First-principles data

1. Sc₂B₂O₄SeS [Cm, #8]: SevenNet-0 (machine-learned potential) formation energy -2.40 eV per atom
2. ZnMgSe₂ [Pmma, #51]: PBEsol (remark: doubtful) hole mass (harmonic mean over directions) 0.288 m_e
3. Sn2Ge4SiC [Fmm2], +2.4% uniaxial strain along [001], other dimensions held: GFN1-xTB (tight binding) lowest optical phonon at the zone centre (negative if imaginary) 50.02 cm⁻¹
4. RuCoNbSi₂ [I4̄m2, #119]: PET-OMat-S (machine-learned potential) volume 14.0 Å³ per atom
5. In₄P₃As [P3m1, #156], +2.4% uniaxial strain parallel to [0001]: HSE06 theoretical band gap 0.83 eV
6. Fe₃Si [Fm3̄m, #225], -2.4% uniaxial strain parallel to [110]: PBEsol volume 10.5 Å³ per atom [experimental value: unstrained Fe3Si (Fm-3m): volume 11.34 Å³/atom (diffraction)]
7. NbVN2 [Imm2], +2.4% uniaxial strain along [001]: OFR2 density of states within about 0.2 eV of the Fermi level 0.130 states/eV per atom
8. Hg₃CdSe₃Te [Cm, #8]: PBEsol volume 30.1 Å³ per atom
9. BiSnPd₄ [F4̄3m, #216]: rev-vdW-DF2 (remark: without LO-TO splitting) highest zone-center phonon frequency 272 cm⁻¹
10. CsRbV2As4 [F-43m]: LAK density of states within about 0.2 eV of the Fermi level 0.523 states/eV per atom
11. MoIr2Zn [P4/mmm]: PBEsol volume 14.0 Å³ per atom
12. Al₄Ir [R3̄m, #166]: PBEsol+SOC density of states within about 0.2 eV of the Fermi level 0.423 states/eV per atom
13. Ca3WO6 [C2/m], +3% uniaxial strain along [100]: N12-SX theoretical band gap 4.74 eV [experimental value: unstrained Ca3WO6 (P21/c): band gap 3.6 eV (powder, diffuse reflectance)]
14. SrBaB₂S₅ [P1, #1]: PBEsol longitudinal speed of sound in a polycrystal 3.295 km/s, transverse speed of sound in a polycrystal 1.712 km/s, elastic Debye temperature 192.8 K
15. Cu₃AuO₂ [P2, #3]: LDA+U hole mass (harmonic mean over directions) 0.395 m_e
16. BiScSr₂O₆ [I4/m, #87]: r²SCAN volume 13.8 Å³ per atom
17. SbAsO₄ [I4₁md, #109]: HSE06 mean electron effective mass 0.60 electron masses
18. Fe₅S₄ [I4/m, #87]: r2SCAN+rVV10 formation energy -0.43 eV per atom
19. Zr₃C₂ [P3̄m1, #164], +1.5% isotropic strain within the (112̄0) plane: PET-MAD-S 1.6 (machine-learned potential) energy relative to the unstrained cell 5.721 meV/atom, mean in-plane stress, positive in tension 3.733 GPa
20. ZnMgNaKP₂ [Pmm2, #25]: AM05 volume 22.0 Å³ per atom
21. TaHf₃N [Pm3̄m, #221]: WC theoretical band gap 0.00 eV
22. ZnRa₂SO₆ [Fm3̄m, #225]: PBEsol (remark: doubtful: two programs disagree under PBEsol) lowest optical phonon at the zone centre (negative if imaginary) -108.1 cm⁻¹
23. Al₂W [Cmcm, #63], under 1.5 GPa pressure: r²SCAN longest distance from W to its first shell of neighbours 3.111 Å, change in volume -0.865 %
24. SrO₂ [Immm, #71], +2% uniaxial strain parallel to [100]: LDA energy relative to the unstrained cell 1.684 meV/atom, uniaxial stress, positive in tension 1.908 GPa
25. GaTiB [P6̄m2, #187]: PET-OMat-S (machine-learned potential) (remark: doubtful: the cell and its end members may not have kept one structure) energy of mixing from TiB2 and TiGa2 in the P6/mmm structure 406.7 meV/atom
26. SiGe₇ [P4̄m2, #115], under 2 GPa pressure: LDA volume 21.3 Å³ per atom
27. Cu₂Na [Fd3̄m, #227]: vdW-DF3-opt1 volume 14.9 Å³ per atom
28. AlTiC₂ [P4/mmm, #123]: HISS+SOC density of states within about 0.2 eV of the Fermi level 0.439 states/eV per atom, mean Fermi velocity 4.882 10⁵ m/s
29. IrNb₃ [Pm3̄n, #223], -0.5% isotropic strain within the (001) plane: vdW-DF3-opt1 density of states within about 0.2 eV of the Fermi level 0.710 states/eV per atom, energy relative to the unstrained cell 1.561 meV/atom, mean in-plane stress, positive in tension -2.549 GPa
30. Cu2STe [P-4m2], +1.6% biaxial strain in the (100) plane: LDA density of states within about 0.2 eV of the Fermi level 0.652 states/eV per atom, mean Fermi velocity 4.556 10⁵ m/s, energy relative to the unstrained cell 2.259 meV/atom, mean in-plane stress, positive in tension 0.925 GPa
31. MnSr₂SO₆ [Fm3̄m, #225]: r2SCAN+rVV10 (remark: not the ground state; doubtful: it includes the strain energy of another functional's geometry) formation energy -2.25 eV per atom
32. hexagonal Ga2S3 [P61], -2% biaxial strain in the (0001) plane: PBEsol static dielectric constant 10.5 [experimental value: unstrained Ga2S3 (γ, F-43m): static permittivity 7.5 (298 K, infrared reflectivity)]